Simulation summary

With DFT-PBE, we obtain for Al3P2As (P3m1) (+0.8% biaxial strain in the (0001) plane) a cell volume per atom of 22.0 Å³/atom.
With PET-OMAD-S+D3(BJ) (machine-learned potential), we obtain for Al2AsSb (P3m1) a cell volume per atom of 25.1 Å³/atom.
With DFT-PBE, we obtain for Li2MgCo (P-42m) a cell volume per atom of 15.4 Å³/atom.
Calculations on rhombohedral HfTaC2 (R-3m) with DFT-PBE yield a cell volume per atom of 11.8 Å³/atom.
With DFT-PBEsol, we obtain for tetragonal Sr2HfTiO6 (P4/mmm) a cell volume per atom of 12.8 Å³/atom.
With Stillinger-Weber (force field), we obtain for monoclinic ordered Cd0.5Hg0.5Te (Cm) (Cm site ordering, fraction of unlike pairs = 56%) a cell volume per atom of 33.8 Å³/atom.
With rev-vdW-DF2, we obtain for trigonal Ge2SbGaTe5 (P3m1) a cell volume per atom of 28.4 Å³/atom.
With PET-OMAD-S+D3(BJ) (machine-learned potential), we obtain for orthorhombic HfTiSi2O8 (Pmmm) a cell volume per atom of 9.6 Å³/atom.
Calculations on Mn (Fm-3m) (started as Fmmm) with DFT-PBEsol yield a cell volume per atom of 10.4 Å³/atom. When Mn (I-43m) is measured, the volume is 12.20 Å³/atom (diffraction).
With PET-MAD-S 1.6 (machine-learned potential), we obtain for Ag2AlInTe4 (I-4) a cell volume per atom of 32.3 Å³/atom.
With DFT-PBEsol, we obtain for orthorhombic WSnS4 (Imma) (uniaxially strained by +1% along [010]) a cell volume per atom of 22.4 Å³/atom.
With DFT-PBEsol, we obtain for Hf3Al3C5 (P63/mmc) a cell volume per atom of 11.8 Å³/atom.
Calculations on hexagonal HfSiO4 (P-6m2) (-1% biaxial strain parallel to (10-10)) with SevenNet-0 (machine-learned potential) yield a cell volume per atom of 23.2 Å³/atom. When unstrained HfSiO4 (I41/amd) is measured, the volume is 10.73 Å³/atom (diffraction).
With SevenNet-0 (machine-learned potential), we obtain for trigonal HfNb2CN2 (P3m1) (+1.5% biaxial strain parallel to (0001)) a cell volume per atom of 11.6 Å³/atom.
Calculations on rhombohedral Zn7S4Se3 (R3m) with PBEsol+D3(BJ) yield a cell volume per atom of 19.9 Å³/atom.
Calculations on tetragonal MgSnGe2O4 (I4mm) (pressurized to 2 GPa) with rev-vdW-DF2 yield a cell volume per atom of 14.9 Å³/atom.
Calculations on monoclinic RuCoCu4Al6 (P2/m) (pressurized to 4.5 GPa) with PW91 yield a cell volume per atom of 13.6 Å³/atom.
With DFT-PBEsol, we obtain for La-123 (Ba2LaCu3O7) (uniaxially strained by +2% along [001]) a cell volume per atom of 13.7 Å³/atom.
Calculations on orthorhombic ordered Zr0.5Ti0.5S2 (P2_12_12) with GFN1-xTB (tight binding) yield a cell volume per atom of 19.7 Å³/atom.
With MACE-MPA-0 (machine-learned potential), we obtain for MgCuAl4O8 (F-43m) (+1% uniaxial strain along [001]) a cell volume per atom of 9.8 Å³/atom.
Calculations on tetragonal Nb3RuCN2 (I4mm) with DFT-PBE yield a cell volume per atom of 11.9 Å³/atom.
Calculations on TaW2MoSe8 (Pmm2) (+1% biaxial strain in the (010) plane) with PBE+D3(BJ) yield a cell volume per atom of 20.5 Å³/atom.
With PET-MAD-S 1.6 (machine-learned potential), we obtain for monoclinic B3As2Sb (Cm) a cell volume per atom of 15.1 Å³/atom.
Calculations on hexagonal TiS (P6_3/mmc) with DFT-PBE yield a cell volume per atom of 14.9 Å³/atom. As measured, it has a volume of 15.18 Å³/atom (diffraction).
Calculations on TaMoCo6 (P-6m2) with EAM (force field) yield a cell volume per atom of 12.1 Å³/atom.
With DFT (LDA), we obtain for antiperovskite Sc3AlC (Pm-3m) a cell volume per atom of 17.4 Å³/atom.
With DFT-PBEsol, we obtain for zinc-blende CuO a cell volume per atom of 11.2 Å³/atom. Experiment gives CuO (C2/c) a volume of 10.13 Å³/atom (diffraction).
Calculations on orthorhombic NbRh (Pmma) (uniaxially strained by -1% along [010]) with DFT-r2SCAN yield a cell volume per atom of 15.7 Å³/atom. Experiment gives unstrained NbRh (Pmma) a volume of 15.25 Å³/atom (diffraction).
Calculations on orthorhombic ordered W0.25Mo0.75S2 (Pmm2) (-1% biaxial strain parallel to (010)) with PBE+D3(BJ) yield a cell volume per atom of 17.0 Å³/atom.
Calculations on monoclinic HfZrCN (Cm) (uniaxially strained by -1.6% along [100]) with DFT (LDA) yield a cell volume per atom of 11.7 Å³/atom.
With DFT-PBE, we obtain for CsCl-type RhMg a cell volume per atom of 15.2 Å³/atom. Experiment gives it a volume of 14.88 Å³/atom (diffraction).
With r2SCAN+D3(BJ), we obtain for orthorhombic AlB3N4 (Imm2) (pressurized to 1.5 GPa) a cell volume per atom of 9.5 Å³/atom.